Calculated properties

* Sc₉Os₆Te₂ (scandium osmium telluride) in P4mm, #99: r²SCAN (remark: the magnetic order is undecided) largest atom-resolved magnetic moment 0.19 μB, net magnetization 0.00 T, spin polarization ratio at the Fermi energy (absolute value) 0.00 %, FM stabilisation energy against the most favourable competing order -2 meV per magnetic atom
* intermetallic VCo₂Cu in Fm-3m, #225: r²SCAN largest atom-resolved magnetic moment 1.54 μB, net magnetization 0.00 T, spin polarization ratio at the Fermi energy (absolute value) 0.00 %
* CuCo₃Si₄O₁₀Cl₃ in Cm, #8: r²SCAN+U+rVV10 (remark: the magnetic order is undecided) largest atom-resolved magnetic moment 2.58 μB, net magnetization 0.37 T, FM stabilisation energy against the most favourable competing order 0.0 meV per magnetic atom
* manganese mononitride in P-4m2, #115: r²SCAN (remark: the magnetic order is undecided) largest atom-resolved magnetic moment 2.45 μB, net magnetization 0.00 T, spin polarization ratio at the Fermi energy (absolute value) 0.00 %, FM stabilisation energy against the most favourable competing order -100.8 meV per magnetic atom; vs measured: MnN (theta-MnN, tetragonally distorted NaCl type, I4/mmm): ordered moment = 3.3 μB (for Mn, 300 K, neutron powder diffraction)
* CsTa₃O₆ (cesium tantalum oxide) in P6₃/mcm, #193: r²SCAN largest atom-resolved magnetic moment 0.18 μB, net magnetization 0.00 T, FM stabilisation energy against the most favourable competing order -74 meV per magnetic atom
* LuSc₂N (lutetium scandium nitride) in P6₃/mmc, #194: r²SCAN largest atom-resolved magnetic moment 0.30 μB, net magnetization 0.00 T, spin polarization ratio at the Fermi energy (absolute value) 0.00 %, FM stabilisation energy against the most favourable competing order -7 meV per magnetic atom
* La₃Y₂Ge₃ (lanthanum yttrium germanide) in P6₃/mcm, #193: r²SCAN (remark: the magnetic order is undecided) largest atom-resolved magnetic moment 0.23 μB, net magnetization 0.13 T, spin polarization ratio at the Fermi energy (absolute value) 16 %, FM stabilisation energy against the most favourable competing order 3.5 meV per magnetic atom
* Cu₄Mg₄NiO₉ (copper magnesium nickel oxide) in C2/m, #12: HSE largest atom-resolved magnetic moment 1.67 μB, net magnetization 0.00 T, FM stabilisation energy against the most favourable competing order -71 meV per magnetic atom